Simulation summary

CsRbPtH4 (#119) / r2SCAN0 / calculated min. direct gap: 4.602 eV
C4H8N10O8 (#2), at a pressure of 2 GPa / SOGGA (remark: doubtful) / directionally averaged hole effective mass (harmonic mean): 4.209 m₀
Ti4SnC2Se (#187), at a pressure of 20 GPa / r²SCAN / volume: 12.8 Å3/atom
BaBi2HfO6 (#146) / MACE-MPA-0+D3(BJ) (machine-learned potential) / formation energy from the elements: -2.41 eV/atom
Al6N2P3As (#156), at a pressure of 8 GPa / r²SCAN / volumetric strain: -6.543 %
bcc Sn (Im-3m), at 1.5 GPa / MACE-MPA-0 (machine-learned potential) / volume: 26.6 Å3/atom [expt.: Sn (I41/amd) at ambient pressure: volume 27.06 Å³/atom (298 K, diffraction)]
Hf4TiTa (Amm2) / HSE06 / density of states within about 0.2 eV of the Fermi energy: 1.226 states/eV per atom
MoRu3Si2 (P4/mmm) / LDA / calculated band gap Eg: 0.00 eV
davemaoite (CaSiO3) (#221) / TPSS / directionally averaged hole effective mass (harmonic mean): 0.879 m₀
ZrZnSnAl (Pmmm) / PBEsol (remark: without LO-TO splitting) / top zone-centre optical mode: 303 cm-1
Fe4IrCuGe2 (#115) / HSE06 (remark: doubtful: it includes the strain energy of another functional's geometry) / formation energy from the elements: 0.00 eV/atom
C10H6B2F4N4 (C2/m), at 4 GPa / HSE06+D3(BJ) / lowest Γ-point phonon frequency excluding acoustic modes (imaginary reported as negative): 91.36 cm-1